Computed values

Compound, Space group, Case, Method, Remark, Result, measured
RbSr2AsBr2, P-6m2, -, GW (G₀W₀@PBE), -, computed smallest direct gap 1.165 eV, -
FeGa3, P42/mnm, +2.4% biaxial strain in the (001) plane, PET-OMat-S (machine-learned potential), -, atomic volume 16.4 Å³ per atom, unstrained FeGa3 (P42/mnm): volume 16.12 Å³/atom (diffraction)
CrF2, P42/mnm, -, r2SCAN+rVV10, not the ground state, largest atomic spin magnetic moment 3.751 μ_B, "CrF2 (distorted rutile, P21/c): ordered moment 4 μB (for Cr)"
perovskite BaZrS3, -, -, PBEsol, -, atomic volume 23.5 Å³ per atom, -
NiIn4, I4/mmm, -, r2SCAN+rVV10, doubtful: it includes the strain energy of another functional's geometry, formation energy from the elements -0.01 eV per atom, -
LaFeSi, P4/nmm, at 5 GPa, PBEsol, -, average DOS within approximately ±0.2 eV of the Fermi level 0.848 states/eV per atom, -
VNb2CN2, C2, -, PBEsol, -, ⟨d⟩ from the V site to its 6 NNs 2.171 Å, -
In2AlN3, P3m1, +2% biaxial strain in the (0001) plane, PBEsol+D3, -, atomic volume 14.2 Å³ per atom, -
BeZnSeTe, Pmm2, +1.2% biaxial strain in the (100) plane, HSE06@PBE, -, computed smallest direct gap 2.046 eV, -
Nb2WSnSe8, Imm2, -, LDA, -, computed E_gap 0.00 eV, -
YScIn2Al2N6, P3m1, +1% uniaxial strain along [0001], PBEsol, -, computed E_gap 1.35 eV, -
HfZrGe2O8, I-4, -1% biaxial strain in the (001) plane, r2SCAN, -, strain energy Es 3.545 meV atom⁻¹; mean in-plane stress σ∥ (positive = tensile) -5.128 GPa, -
Mg5Hg3S4Se4, R3m, +1.5% biaxial strain in the (0001) plane, PBE, doubtful: the gap is so narrow that the bands may be crossed or inverted, computed E_gap 0.11 eV, -
Ni4As3Bi, Pmm2, "-1.5% uniaxial strain along [100], other dimensions held", revPBE, -, average DOS within approximately ±0.2 eV of the Fermi level 0.605 states/eV per atom, -
Fe2P-type BaCl2, -, -, PBE, -, Hill-averaged shear modulus GH 13.38 GPa; Young's modulus (Voigt–Reuss–Hill average) 35.37 GPa; elastic modulus C11 51.69 GPa; elastic modulus C12 29.39 GPa; elastic modulus C13 21.90 GPa, -
Sr2ZrRuO6, P4/mmm, -, r2SCAN, not the ground state, average DOS within approximately ±0.2 eV of the Fermi level 0.202 states/eV per atom; spin polarization P close to the Fermi level -87.04 %; largest atomic spin magnetic moment 1.563 μ_B, -
Al5C3N, P63/mmc, +2% uniaxial strain along [0001], PBEsol, -, CBM effective mass 0.35 m_e, -
ZrPt3Si3Ge, Pm, -, PBEsol, -, shortest Ge–neighbor distance in the first coordination shell 2.461 Å; maximum first-shell bond length around germanium 2.801 Å, -
Ta2Nb3C5, C2/m, on the lattice of Ta2Nb3N5, r2SCAN, -, average nearest-neighbor distance 2.179 Å; ⟨d⟩ from the C site to its 6 NNs 2.209 Å, -
K3Cl2Br, I4/mmm, -, PBE, -, formation energy from the elements -1.93 eV per atom, -
HfC, P63mc, -, MS2, doubtful: it includes the strain energy of another functional's geometry, formation energy from the elements -0.35 eV per atom, "HfC (fcc metal sublattice, Fm-3m): formation enthalpy -208 kJ/mol (298 K)"
Pb5C4Ge, R3m, -, MACE-MPA-0 (machine-learned potential), without LO-TO splitting, top zone-centre optical mode 432 cm⁻¹, -
TaNbO5, P2/m, -1% biaxial strain in the (010) plane, PBEsol, -, harmonic mean of the directional hole effective masses 1.723 m_e; strain energy Es 4.146 meV atom⁻¹; mean in-plane stress σ∥ (positive = tensile) -5.234 GPa, -
Ba2FeNbO6, P4/mmm, -, PBEsol, not the ground state, lattice parameter a 3.983 Å; cell length c 8.204 Å; mass per unit volume 6.626 g/cm³; average nearest-neighbor distance 2.132 Å, -